Simulation summary

Experiment gives Tl3AsS3 (R3m) a volume of 26.41 Å³/atom (diffraction). At the r²SCAN level, ellisite (Tl3AsS3) shows an average volume per atom of 27.6 Å^3/atom.

According to GGA-PBE, ZrCdCSe in #156 (-2% axial strain in the [0001] direction) has a unit-cell parameter a of 4.038 Å, a cell parameter along the c axis of 6.459 Å, a theoretical density of 5.363 g/cm³, an average nearest-neighbor distance of 2.228 Å, a d_min(Cd–first shell) of 2.352 Å and a largest Cd–ligand distance in the first coordination shell of 2.352 Å.

According to GGA-PBE, AlMn3C in #221 (FM state) has a ΔE_f of -0.24 eV per atom.

At the GGA-PBEsol level, Mo2WTaC4 in #187 (+1.5% axial strain in the [1-100] direction) shows a unit-cell parameter a of 3.632 Å, a cell parameter along the c axis of 8.581 Å, a theoretical density of 10.39 g/cm³, an average nearest-neighbor distance of 2.080 Å, a d_min(Mo–first shell) of 2.079 Å and a largest Mo–ligand distance in the first coordination shell of 2.165 Å.

According to LDA, AlGaIn4N6 in #8 has an average volume per atom of 13.6 Å^3/atom.

In experiments on unstrained TiBaO3 (tetragonal, P4mm), the smallest direct gap is 3.05 eV (single crystal, 298 K, from k^2 extrapolation, optical absorption edge). At the HSE06 level, tetragonal TiBaO3 ([001] axis strained by +1%, remaining dimensions unchanged) shows a calculated E_g (direct) of 3.844 eV.

At the SevenNet-l3i5 (machine-learned potential) level, TaNbO5 in P2/m (-2.25% uniaxial strain along [010], other dimensions held) shows a strain-induced change in total energy of 3.673 meV atom⁻¹ and a σ_uniaxial (tensile > 0) of -2.817 GPa.

At the MEAM (force field) level, Cu3Au-type Pt3Ti (under biaxial strain of +2.4% in the (001) plane) (remark: without LO-TO splitting) shows a highest optical phonon frequency at Γ of 301 cm⁻¹.

According to r²SCAN, RuNiBa3O6 in #15 has a maximum site-projected spin moment of 1.590 μ_B.

At the LDA level, SnSiC2 in #156 shows a lowest q = 0 optical phonon frequency ν_opt (minus sign if imaginary) of 93.71 cm⁻¹.

At the GGA-PBEsol level, Al7InN8 in #123 (under biaxial strain of +1% in the (001) plane) shows a hole eff. mass (directional harmonic avg.) of 0.444 m0, a strain-induced change in total energy of 2.459 meV atom⁻¹ and an average in-plane stress (tensile positive) of 4.288 GPa.

At the GFN1-xTB (tight binding) level, W2NbTaSe8 in #187 (-0.5% axial strain in the [11-20] direction) shows a DOS near E_F (about ±0.4 eV) of 0.525 states/eV per atom, a strain-induced change in total energy of 0.169 meV atom⁻¹ and a σ_uniaxial (tensile > 0) of -0.620 GPa.

At the GGA-PBE level, a freestanding sheet of Sn2ZrS6 (ε_biax = -1% in plane) shows an average nearest-neighbor distance of 2.573 Å, a thickness between the outermost atoms of 3.013 Å, a d_min(Zr–first shell) of 2.569 Å and a largest Zr–ligand distance in the first coordination shell of 2.619 Å.

Experiment gives unstrained MgTe (P63mc) a volume of 32.42 Å³/atom (diffraction). At the SevenNet-l3i5+D3(BJ) (machine-learned potential) level, NiAs-type MgTe (under biaxial strain of +1% in the (10-10) plane) shows an average volume per atom of 25.7 Å^3/atom.

According to GGA-PBEsol, V2Nb3TaN6 in #156 (under biaxial strain of +1.5% in the (0001) plane) has a DOS near E_F (about ±0.4 eV) of 0.193 states/eV per atom.

According to GGA-PBEsol, WTaO4 in #113 (-3% axial strain in the [100] direction) has an average volume per atom of 11.3 Å^3/atom.

At the MS2 level, AgNi in #166 (remark: doubtful) shows a DOS near E_F (about ±0.2 eV) of 1.001 states/eV per atom.

At the r²SCAN level, V2TaCrC4 in C2/m (on the lattice of V2TaMoC4) shows a DOS near E_F (about ±0.2 eV) of 0.325 states/eV per atom, an electron spin polarization in an energy window around E_F of -41.76 % and a maximum site-projected spin moment of 2.014 μ_B.

According to GGA-PBE, a freestanding sheet of ZrYCl2 (ε_biax = +3.6% in plane) (remark: without LO-TO splitting) has a highest optical phonon frequency at Γ of 276 cm⁻¹.

Experiment gives unstrained Cr2FeSe4 (monoclinic, NiAs-related, C2/m) a density of 5.71 g/cm³ (X-ray). At the LDA level, Cr2FeSe4 in #12 (under biaxial strain of +1.5% in the (010) plane) shows a unit-cell parameter a of 12.29 Å, a lattice parameter b of 3.196 Å, a cell parameter along the c axis of 5.997 Å, a theoretical density of 7.441 g/cm³, an average nearest-neighbor distance of 2.351 Å and a d_min(Se–first shell) of 2.332 Å.

According to revPBE+D3(BJ), a freestanding sheet of BiSb5Se3Te6 has a valence band maximum below the vacuum level of 4.93 eV.

At the GGA-PBE level, BiCrSrBaS6 in #216 shows a magnetic moment per atom of 0.19 μB per atom.

At the GLLB-SC level, Cd2Mg2Se3Te in #25 shows a CBM effective mass of 0.17 m0.

At the PET-OMat-S (machine-learned potential) level, VSiC2 in P3m1 shows an elastic constant C44 of 56.08 GPa, a Poisson's ratio (Hill) of 0.309, a polycrystalline P-wave velocity of 8.946 km/s, a transverse acoustic velocity v_T in polycrystalline form of 4.702 km/s and a Debye temperature derived from elastic moduli of 702.3 K.